DFT results

We ran HSEsol on Mn3IrRhS8 (space group Cm) (at 4 GPa) and found that its atomic volume is 17 Å3/atom.
When EuPt (space group P63/mmc) is calculated with HSE06, the bulk elastic modulus is 62 GPa.
When ScNiCr2O6 (space group R3) is calculated with HSE06 (remark: not the ground state), the largest atomic spin magnetic moment is 2.796 μB.
When Hf3Ga2 (space group P4/mbm) is calculated with WC, the electronic DOS in a window of about ±0.2 eV centered on the Fermi energy is 1.045 states/eV per atom.
We ran PBEsol on Na5InF8 (space group C2/m) (on the lattice of Ag5InF8) and found that its computed direct gap Eg,dir is 4.514 eV.
We ran PBEsol on RbAg2AuS2 (space group C2/m) (C2/m order with 33% unlike pairs) and found that its formation enthalpy is -0.4 eV per atom.
We ran PBEsol on Ca₃Ga₂O₆ (space group I4/mmm) and found that its photon energy at which the absorption coefficient reaches 10 μm⁻¹ is 4.385 eV, its reflectance (589 nm) is 13.37 %, its refractive index at a wavelength of 589 nm is 2.153, its k at 589 nm is 0.000, its refractive index at a wavelength of 193 nm is 2.642 and its k at 193 nm is 0.813.
We ran vdW-DF-cx on ordered Nb₀.₅Ta₀.₅C (space group P3m1) and found that its electronic DOS in a window of about ±0.4 eV centered on the Fermi energy is 0.437 states/eV per atom.
We ran SevenNet-0 (machine-learned potential) on BaCu₂O₃ (space group Cmmm) and found that its bulk elastic modulus is 91 GPa.
We ran r2SCAN+D3(BJ) on VMo₃S₇Se (space group Cm) (-2% [001] uniaxial strain) and found that its d_max from Se to its first coordination shell is 2.516 Å and its strain averaged over the two transverse directions is 0.394 %.
When IrRu₄Ag (space group P3m1) is calculated with PBEsol, the atomic volume is 14 Å3/atom.
When Mo₄PtNi (space group P2/m) is calculated with HSEsol, the electronic DOS in a window of about ±0.4 eV centered on the Fermi energy is 0.616 states/eV per atom.
When CTe₂ (space group Pbcn) ((001)-plane biaxial strain: +2.4%) is calculated with PBEsol+D3(BJ) (remark: doubtful: it relaxed to a cell whose proportions differ from the given one's by over 8%), the atomic volume is 26 Å3/atom.
When ordered Zn₀.₅Cd₀.₅Te (space group P-4m2) (+1.5% [110] uniaxial strain) is calculated with rSCAN, the computed Eg is 1.3 eV.
We ran TM on C₂H₉N₄O₄As (space group Cc) and found that its computed Eg is 5.1 eV.
We ran MACE-MPA-0 (machine-learned potential) on BaFeMnP₂ (space group I-4m2) and found that its Debye temperature derived from elastic moduli is 365.2 K.
We ran WC on Cs₂GeBr₄ (space group I4/mmm) and found that its elastic constant C33 is 34.80 GPa, its elastic constant C44 is 2.68 GPa, its Poisson's ratio from the Hill-averaged bulk and shear moduli is 0.333, its longitudinal acoustic velocity (polycrystalline average) is 2.648 km/s, its speed of sound (shear waves, polycrystal) is 1.325 km/s and its Debye temperature derived from elastic moduli is 131.7 K.
We ran TPSS on CoNiV₂P₄ (space group P-3m1) and found that its electronic DOS in a window of about ±0.2 eV centered on the Fermi energy is 0.531 states/eV per atom.
When MgMoF6 (space group P-31c) (+1.6% biaxial strain in the (0001) plane) is calculated with HSE06, the magnetic moment is 0.2 μB per atom.
When Ba₂H₃Br (space group P-3m1) is calculated with PBEsol, the reciprocal of the direction-averaged inverse hole effective mass is 0.309 m0.
When Pb₂LaBiO₆ (space group C2/m) (in the unit cell of Ba₂LaBiO₆) is calculated with mBJ, the computed direct gap Eg,dir is 2.116 eV.
When PbGeTeO6 (space group P312) is calculated with MACE-MPA-0 (machine-learned potential), the Hill shear modulus is 46.54 GPa, the VRH-averaged elastic modulus E is 120.0 GPa, the elastic constant C11 is 208.6 GPa, the elastic constant C12 is 88.90 GPa, the elastic constant C13 is 46.80 GPa and the elastic constant C33 is 121.3 GPa.
We ran PBEsol on CuPTe₃ (space group P4₂/mnm) ((001)-plane biaxial strain: -1.5%) and found that its electronic DOS in a window of about ±0.4 eV centered on the Fermi energy is 0.462 states/eV per atom.
When TaAsP (space group P2/c) (+0.8% uniaxial strain along [010]) is calculated with r²SCAN, the unit-cell parameter a is 7.650 Å, the b-axis length is 6.779 Å, the lattice constant c is 9.111 Å, the crystallographic density Dx is 9.284 g/cm3, the average distance from each atom to its closest neighbor is 2.518 Å and the minimum distance from P to its nearest neighbors is 2.244 Å.
When BaNb5O8 (space group P4/m) is calculated with PBEsol, the formation enthalpy is -2.6 eV per atom.
We ran MACE-MPA-0 (machine-learned potential) on YbCl2 (space group Pnnm) and found that its atomic volume is 28 Å3/atom. In experiments on YbCl2 (Pbca), the volume is 25.61 Å³/atom (diffraction).
We ran r²SCAN on delafossite AgInO₂ (shear strain of +3.6% between the [11-20] and [0001] directions) and found that its average distance from each atom to its closest neighbor is 2.108 Å, its minimum distance from Ag to its nearest neighbors is 2.083 Å and its d_max from Ag to its first coordination shell is 2.083 Å.
When Ti₄Co₃ (space group R-3) is calculated with r²SCAN (remark: doubtful), the formation enthalpy is -0.3 eV per atom.
When Co4Fe3Ni (space group P-4m2) (at 3 GPa) is calculated with MEAM (force field), the atomic volume is 11 Å3/atom.
When Ca2Pd2Zn (space group Immm) (+1.8% shear strain between [010] and [100]) is calculated with r²SCAN, the electronic DOS in a window of about ±0.2 eV centered on the Fermi energy is 0.396 states/eV per atom, the strain energy Es is 0.731 meV atom⁻¹ and the shearing stress (τ) is 0.651 GPa.
We ran BEEF-vdW on Ta₃ZrW₂C₃ (space group P3m1) and found that its electronic DOS in a window of about ±0.2 eV centered on the Fermi energy is 0.487 states/eV per atom.
We ran WC on Hf₂V₃Co (space group R-3m) (at 15 GPa) and found that its electronic DOS in a window of about ±0.2 eV centered on the Fermi energy is 0.831 states/eV per atom.